[PBEsol] MgZn (space group Pmma): volume = 16.6 Å³ per atom
[PBE] InAlSnGeO₆ (space group #146): volume = 12.2 Å³ per atom
[PBEsol] HfGe₅N₄O₆ (space group #8): volume = 11.3 Å³ per atom
[PBE] indium(III) phosphide: volume = 26.4 Å³ per atom; vs expt.: volume 25.27 Å³/atom (diffraction)